Calculated properties

Zn₂BaCs₂S₄ (C2/m) was studied in HSE06, where its heat of formation equals -1.35 eV per atom. Within rVV10, W₂NbS₃Te₂Se (Cm) is found to have a heat of formation of -0.60 eV per atom. Mg4Sc4CoNi (Cmmm) was studied in mBEEF (remark: doubtful: it includes the strain energy of another functional's geometry), where its heat of formation equals -0.22 eV per atom. nickel aluminate (Fd3̄m) was studied in PBEsol, where its heat of formation equals -2.33 eV per atom. As measured, NiAl2O4 (Fd-3m) has a formation enthalpy of -1915.9 kJ/mol (298 K). Within vdW-DF2, Pt₂NbSe₂STe₃ (Cm) (remark: doubtful: it includes the strain energy of another functional's geometry) is found to have a heat of formation of -0.22 eV per atom. Within LAK, YO₂ (C2/m) (remark: doubtful: it includes the strain energy of another functional's geometry) is found to have a heat of formation of -3.31 eV per atom. Within r²SCAN, In₄Pt (P4/nbm) (remark: doubtful: it includes the strain energy of another functional's geometry) is found to have a heat of formation of -0.32 eV per atom. Mo4S2Te5Se (Pm) was studied in PET-OMat-S (machine-learned potential) (remark: doubtful: it includes the strain energy of another functional's geometry), where its heat of formation equals -0.46 eV per atom. Within LAK, BaCs₂I₄ (C2/m) (remark: doubtful: it includes the strain energy of another functional's geometry) is found to have a heat of formation of -2.03 eV per atom. Within PET-OMat-S (machine-learned potential), Mo₂VZr₃Ge₄ (Amm2) is found to have a heat of formation of -0.52 eV per atom. Within MACE-MPA-0 (machine-learned potential), Ni₆Ti₃Hf₂Mg (Immm) is found to have a heat of formation of -0.38 eV per atom. InCu₂Au₃ (Cmmm) was studied in HSE06 (remark: doubtful: it includes the strain energy of another functional's geometry), where its heat of formation equals -0.12 eV per atom. Within PBEsol, Al₄GaIn₃N₂P₆ (Cm) is found to have a heat of formation of -0.24 eV per atom. In₅CN₄ (I4/m) was studied in LDA (remark: doubtful: it includes the strain energy of another functional's geometry), where its heat of formation equals 0.32 eV per atom. antiperovskite Ca3SnO (Pm-3m) was studied in SevenNet-l3i5 (machine-learned potential), where its heat of formation equals -1.63 eV per atom. BiAu₂Sr₂ (Cmmm) was studied in PBEsol, where its heat of formation equals -0.79 eV per atom. LiRbCl₂ (Cmcm) was studied in PET-OMat-S+D3(BJ) (machine-learned potential), where its heat of formation equals -2.15 eV per atom. Within HSE06, cadmium diarsenide (Pna2₁) is found to have a heat of formation of -0.16 eV per atom. In the lab, CdAs2 (I4122) shows a formation enthalpy of -23.4 kJ/mol (by electromotive force measurements). Within PET-OMat-S (machine-learned potential), dimanganese boride (I4/mcm) is found to have a heat of formation of -0.43 eV per atom. As measured, Mn2B (I4/mcm) has a formation enthalpy of -91.6 kJ/mol, or -0.316 eV/atom (tetragonal, 298 K). Bi6MoO12 (R-3) was studied in PBEsol, where its heat of formation equals -1.44 eV per atom. Ti3Rh6Fe2Co (C2/m) was studied in PBEsol, where its heat of formation equals -0.49 eV per atom. La2Ru2Ir2As3P (C2) was studied in PBEsol, where its heat of formation equals -0.83 eV per atom. Y₄SiPSe₂ (P2/m) was studied in PBEsol, where its heat of formation equals -1.63 eV per atom. Within SevenNet-0 (machine-learned potential), Ir₄In₂EuGe₄ (I4̄2m) is found to have a heat of formation of -0.50 eV per atom. Au₄Ta₂Nb₃Zr (Amm2) was studied in PBEsol, where its heat of formation equals -0.23 eV per atom. Within MS-B86bl, Al₂Fe₆B (P6̄2m) (remark: doubtful: it includes the strain energy of another functional's geometry) is found to have a heat of formation of -0.19 eV per atom. Ba3SrZn3F14 (P31m) was studied in SevenNet-0+D3(BJ) (machine-learned potential), where its heat of formation equals -3.25 eV per atom. Within PBEsol, AlPd₇Ag (Imm2) is found to have a heat of formation of -0.30 eV per atom. Within PBEsol, AgInSe2 (Pna21) is found to have a heat of formation of -0.37 eV per atom. As measured, AgInSe2 (I-42d) has a formation enthalpy of -241.8 kJ/mol, or -0.6265 eV/atom. Ni₇As₂Te (I4/mmm) was studied in PBEsol, where its heat of formation equals -0.16 eV per atom. SnGePb₅Si (P222) was studied in PBEsol, where its heat of formation equals 0.34 eV per atom. Within PET-MAD-S 1.6 (machine-learned potential), Au₂MgCa (R3̄m) is found to have a heat of formation of -0.70 eV per atom.